DFT results

* O$_3$ZnZr (R$\bar{3}$): PBE0 computed band gap 6.4 eV
* SrYZn$_2$ (Fm$\bar{3}$m): HSE06 computed band gap 0.0 eV
* moganite (SiO2) (C2/c), +3% biaxial strain in the (100) plane: TM computed band gap 5.7 eV; vs measured: unstrained SiO2 (amorphous, fused silica): band gap = 8.9 eV
* Ag$_2$Ga$_2$SSe$_3$ (C2), +0.8% biaxial strain in the (001) plane: HSE06 computed band gap 1.6 eV
* AsPSnZn (R3m): r²SCAN computed band gap 0.2 eV
* Ta3MoN2 (P3m1): PBEsol+DMFT computed band gap 0.0 eV
* B2 AlRu (Pm$\bar{3}$m), -0.5% biaxial strain in the (110) plane: HSE06 computed band gap 0.0 eV; vs measured: unstrained AlRu (Pm-3m): band gap = 0 eV (metallic, no gap)
* Cd$_3$HgS$_3$Se (Pm): AM05 computed band gap 0.4 eV
* Al$_2$Zr (P6/mmm): HISS+SOC computed band gap 0.0 eV; vs measured: Al2Zr (P63/mmc): band gap = 0 eV (a metal, no gap)
* AsIn$_4$P$_2$Sb (R3m): HSE06 computed band gap 0.0 eV
* ZrTiAs2 (P-6m2): HSE06 computed band gap 0.0 eV
* AgCu$_4$Nb (F$\bar{4}$3m), on the lattice of NbRuCu4: HSE06 computed band gap 0.0 eV